JDF-L1 (Na2TiSi4O11·2H2O): theory against experiment

Volume: calculated: r2SCAN 12.03 Å³/atom | measured: 12.13 Å³/atom (293 K, diffraction)